Simulation summary

Compound & Space group & Functional & Remark & Result & measured \\
\hline
Ag2 Hg1 Se2 Si1 Te2 & C2 & HSE & - & computed least direct gap 0.84 eV; computed band gap with spin-orbit coupling 0.68 eV; density 6.21 g/cm³; energy above competing phases 57 meV/atom & - \\
Bi7O5F11 & C2 & HSE & - & computed least direct gap 5.31 eV; computed band gap with spin-orbit coupling 4.70 eV & band gap 4.05 eV (UV-vis diffuse reflectance) \\
As2 Ga2 Sr1 & P2/m & HSE & - & computed least direct gap 0.87 eV & - \\
MgSnAsP & Cc & HSE & - & computed least direct gap 1.69 eV & - \\
Ag2HgGeTe4 & I-4 & HSE & - & computed least direct gap 0.57 eV; density 6.40 g/cm³; energy above competing phases -14 meV/atom & - \\
Ca1 Lu2 O4 & Cmcm & HSE & - & computed least direct gap 4.97 eV & - \\
Cs2 Mg1 Sn1 Te4 & I-42m & HSE & - & computed least direct gap 2.22 eV & - \\
La2 O5 Ra2 & Cmce & HSE & - & computed least direct gap 4.65 eV; density 8.27 g/cm³; energy above competing phases 69 meV/atom & - \\
Ca6 O1 S5 & C2/m & HSE & - & computed least direct gap 4.08 eV; density 2.68 g/cm³; energy above competing phases 86 meV/atom & - \\
Al1 In1 S3 & P61 & HSE & - & computed least direct gap 3.57 eV & - \\
CdI2-type GeI2 & P-3m1 & HSE06+D3 & - & computed least direct gap 2.49 eV; density 5.35 g/cm³; energy above competing phases -66 meV/atom & band gap 2.59 eV (optical measurement) \\
Ba2 Sr1 Te7 Th1 & Imm2 & HSE & - & computed least direct gap 0.51 eV & - \\
Ce3 Pt3 Sb4 & I-43d & HSE & - & computed least direct gap 0.85 eV & band gap 0.08 eV \\
Rb2 Te7 Tl12 & P-3 & HSE & - & computed least direct gap 1.29 eV; computed band gap with spin-orbit coupling 0.87 eV; density 7.21 g/cm³; energy above competing phases 5 meV/atom & - \\
BaCaHf2O6 & I4mm & HSE & - & computed least direct gap 5.32 eV & - \\
Ga2 Mg1 N4 Sn1 & Pmn21 & HSE & - & computed least direct gap 2.60 eV; density 5.60 g/cm³; energy above competing phases 20 meV/atom & - \\
Pa1 Sc1 Se4 & R-3m & r2SCANh & - & computed least direct gap 1.39 eV; computed band gap with spin-orbit coupling 1.13 eV; density 6.61 g/cm³; energy above competing phases 184 meV/atom & - \\
beta-LaSc3(BO3)4 & R32 & HSE & - & computed least direct gap 6.48 eV & - \\
Sb4 Se3 Te3 & Pmc21 & HSE06+D3 & - & computed least direct gap 1.17 eV; computed band gap with spin-orbit coupling 0.82 eV; density 6.43 g/cm³; energy above competing phases 37 meV/atom & Sb2Se1.5Te1.5 (alloy): optical gap 0.09 eV (optical properties) \\
Br2 Se1 Sn2 & R-3m & HSE & - & computed least direct gap 1.23 eV & - \\
Ag2 Ge1 S2 Se2 Zn1 & Pmn21 & HSE & - & computed least direct gap 1.54 eV & - \\
Gd2 Hg1 O4 & P-3m1 & HSE & - & computed least direct gap 3.84 eV; computed band gap with spin-orbit coupling 3.62 eV & - \\
BaGa(BO3)F2 & P-62c & r²SCAN & - & computed least direct gap 6.31 eV & - \\
InB3O6 & C2 & r²SCAN & - & computed least direct gap 4.43 eV & - \\
C1 Ho2 N2 O2 & P-3m1 & HSE & 4f levels left out & computed least direct gap 5.20 eV & - \\
Ge2 In6 O9 Pt1 & Fm-3m & HSE & - & computed least direct gap 2.63 eV & - \\
Al2 P1 Sb1 & I-42d & HSE06+D3 & - & computed least direct gap 1.74 eV; density 3.64 g/cm³; energy above competing phases 32 meV/atom & - \\
Br1 Se3 Te2 & P-1 & HSE & - & computed least direct gap 1.39 eV & - \\
K1 P3 Zn4 & R-3m & HSE & - & computed least direct gap 1.42 eV & - \\
Ca3 Sn1 Te4 & R-3m & HSE & - & computed least direct gap 1.92 eV & - \\
tetragonal BaWO4 & - & B3LYP & - & computed least direct gap 6.65 eV; computed band gap with spin-orbit coupling 6.59 eV; density 6.08 g/cm³; energy above competing phases -156 meV/atom & density 6.4 g/cm³ (tetragonal) \\
Be2PbGeAs4 & I-4 & HSE & - & computed least direct gap 0.96 eV & - \\